First-principles data

| crystal | symmetry | method | mean atomic volume [Å³/atom] | measured |
|---|---|---|---|---|
| La8CoIr3 | R-3m | r2SCAN+rVV10 | 30.6 | - |
| LaTh<sub>3</sub>As<sub>4</sub> | #65 | r2SCAN+rVV10 | 27.4 | - |
| Sr<sub>4</sub>Ag<sub>2</sub>Ga | #166 | r2SCAN | 33.6 | - |
| RaCo<sub>2</sub>P<sub>2</sub> | #139 | r2SCAN | 18.6 | - |
| Na<sub>2</sub>BiCrF<sub>8</sub> | #65 | r2SCAN+U | 14.3 | - |
| NaPdPaTe<sub>3</sub> | #63 | r2SCAN+rVV10 | 28.3 | - |
| BaSr<sub>3</sub>Ca<sub>4</sub> | #71 | r2SCAN | 50.7 | - |
| CdScPuO<sub>6</sub> | #163 | r2SCAN+U | 13.4 | - |
| KHg2ScCl8 | P-1 | r2SCAN+rVV10 | 27.3 | - |
| Ba<sub>2</sub>SrGe<sub>12</sub>O<sub>27</sub> | #5 | r2SCAN | 13.1 | - |
| Sc3NiZn2 | Cmmm | r2SCAN | 17.4 | - |
| K<sub>2</sub>Cu<sub>3</sub>(SeO<sub>3</sub>)<sub>4</sub> | #2 | r2SCAN+U | 14.7 | - |
| Cu3Sn | R-3m | r2SCAN | 14.5 | Cu3Sn (Cmcm): volume 14.29 Å³/atom (293 K, diffraction) |
| Zr<sub>2</sub>Ti<sub>4</sub>Ga<sub>3</sub>C<sub>3</sub> | #15 | r2SCAN | 14.4 | - |
| CeIr2Ge2 | P4/nmm | r2SCAN | 18.2 | volume 18.14 Å³/atom (diffraction) |
| molybdenum(IV) telluride | #31 | r2SCAN+rVV10 | 26.0 | MoTe2 (P63/mmc): volume 24.96 Å³/atom (diffraction) |